Calculated properties

| Crystal | Space group | System | Theory | Remark | Result | expt. |
|---|---|---|---|---|---|---|
| Ga2GeSiO7 | Cm | (010) surface, 12.2 Å film | HSE06@PBE | - | calculated energy gap 3.61 eV | - |
| HfS6Zr2 | C2/m | two-dimensional structure, 1-layer | PBE+D3(BJ) | - | cleavage energy E_cl 0.40 J m⁻² | - |
| B20 MnSi | P213 | (001) surface, 4.5 Å film | PBEsol | - | net magnetization 1.07 μB per atom | - |
| CaZn3Se4 | Amm2 | (010) surface, 15.2 Å film | PBE | - | surface energy per unit area 0.84 J m⁻² | - |
| H2Ti | - | (111)-oriented slab, thickness: approx. 8 Å | PBE | - | a-axis length 3.125 Å; thickness excluding van der Waals radii 6.870 Å | - |
| ordered InAs0.2Sb0.8 | I-4m2 | Ti-on-In substitution (site 3 of 3), 20% Ti-doped | LAK | - | total spin moment m_s of the cell 0.983 Bohr magnetons; highest spin magnetic moment among all atomic sites 0.926 Bohr magnetons | - |
| Sb4S3Te3 | - | neutral Te vacancy (6-fold site) in a sheet, 20-atom cell | HSE06@PBE | - | valence band maximum below the vacuum level 5.85 eV | - |
| (100) GeHfO4 surface | Cmmm | thickness t = 13.1 Å | HSE06@PBE | - | valence band maximum below the vacuum level 9.20 eV | - |
| Al2NiO4 spinel | - | Cu-on-Ni substitution, 1-in-4 replacement | PBEsol | - | D(E) averaged from about 0.4 eV below to about 0.4 eV above E_F 0.423 states/eV per atom; DOS spin polarization near E_F -89.83 %; total spin moment m_s of the cell 7 Bohr magnetons; highest spin magnetic moment among all atomic sites 1.558 Bohr magnetons | - |
| Sr2CuO2Br2 | I4/mmm | (100) surface, 4.0 Å film | PBE | - | surface energy per unit area 0.59 J m⁻² | - |
| (001) O4SeZn surface | P2/c | thickness t = 7.2 Å | PBE | doubtful: the cells may differ in a second way, such as a distortion that only some of them made, so their differences needn't come from the stated change | calculated direct gap E_g,dir 2.464 eV | - |
| HSi3 | - | neutral Si vacancy (site 3 of 3) in a sheet, 32-atom supercell, H-rich conditions | PBEsol | doubtful | formation energy E_f 2.80 eV | - |
| Ag6BiSbSe6 | R3 | - | AM05 | - | cell volume per atom 23.4 Å3/atom | - |
| AuLiSn2 | P-3m1 | - | PET-OMAD-S (machine-learned potential) | - | stiffness matrix element C11 45.80 GPa; stiffness matrix element C12 46.08 GPa; stiffness matrix element C13 15.40 GPa; stiffness matrix element C33 51.06 GPa; stiffness matrix element C44 21.28 GPa | - |
| PaC2 | I4/mmm | (001) surface, 9.1 Å film | r2SCAN | - | surface energy per unit area 1.65 J m⁻² | - |
| (110) zinc-blende MgSe surface | F-43m | thickness t = 10.5 Å | HSE06@PBE | - | calculated direct gap E_g,dir 3.671 eV | bulk MgSe (zinc blende, F-43m): band gap = 4.05 eV (300 K) |
| C15 Mo2Zr | - | - | LDA | - | D(E) averaged from about 0.4 eV below to about 0.4 eV above E_F 0.642 states/eV per atom | - |
| Al8C3Ge3 | Cm | - | LDA | - | cell volume per atom 15.4 Å3/atom | - |
| ordered Mg0.5Zn0.5O | R-3m | - | PBE | - | a-axis length 3.038 Å; c-axis lattice parameter 29.72 Å; mass density 5.104 g/cm^3; mean nearest-neighbour (NN) spacing 2.138 Å; separation of the closest pair of atoms 2.121 Å | - |
| (100) NbPSe surface | Immm | thickness t = 5.1 Å | PBE | - | vacuum work function 4.64 eV | - |
| ordered Sn0.5Ge0.5O2 | I-4m2 | In-on-Sn substitution, 1-in-5 replacement | LDA | - | total spin moment m_s of the cell 1 Bohr magnetons; highest spin magnetic moment among all atomic sites 0.165 Bohr magnetons | - |
| (11-20) wurtzite CdS surface | P6_3mc | thickness t = 6.3 Å | PBE | - | calculated direct gap E_g,dir 1.995 eV | bulk CdS (wurtzite, P63mc): band gap = 2.42 eV (at Γ) |
| TiVO4 | Pc | - | PBEsol | - | cell volume per atom 10.0 Å3/atom | - |
| ordered GaP0.8As0.2 | R3m | - | PBE | - | frequency of the lowest Γ-point optical mode (negative values denote imaginary frequencies) 51.16 cm^-1 | - |
| (10-10) AlN surface | - | thickness t = 10.8 Å | SevenNet-0+D3(BJ) (machine-learned potential) | - | surface energy per unit area 2.55 J m⁻² | - |
| CSi3 | P3m1 | neutral Si-on-C antisite defect (site 1 of 3), 36-atom supercell, C-rich conditions | PBEsol | doubtful: it includes the strain energy of another functional's geometry | formation energy E_f -1.07 eV | - |
| ordered Al0.5Ga0.5P0.5As0.5 | Pmm2 | neutral As-on-P antisite defect, 32-atom supercell | PBEsol | - | average nearest-neighbor outward relaxation at the defect site 0.066 Å; largest atomic shift in the host crystal 0.069 Å | - |
| GaP | - | - | r2SCAN | - | cell volume per atom 20.3 Å3/atom | volume = 20.24 Å³/atom (diffraction) |
| InKS2 | R-3m | neutral In-on-K antisite defect, 28-atom cell, μ_i = μ_i(pure element) | SevenNet-l3i5+D3(BJ) (machine-learned potential) | - | formation energy E_f 2.07 eV | - |
| (11-20) FePd surface | R-3m | thickness t = 6.7 Å | PBEsol | - | D(E) averaged from about 0.2 eV below to about 0.2 eV above E_F 0.982 states/eV per atom; DOS spin polarization near E_F -53.86 %; highest spin magnetic moment among all atomic sites 3.063 Bohr magnetons | - |
| Al6NbTi | P4/mmm | Sn-on-Al substitution (next to 8 Al and 4 Nb), 1-in-24 replacement | vdW-DF-C09 | - | D(E) averaged from about 0.4 eV below to about 0.4 eV above E_F 0.301 states/eV per atom | - |
| (010) AlAsIn2Sb2 surface | Imm2 | thickness t = 19.8 Å | r2SCAN | - | mean nearest-neighbour (NN) spacing 2.632 Å; distance between the top and bottom atomic planes of the slab 18.17 Å; separation of the closest pair of atoms 2.546 Å | - |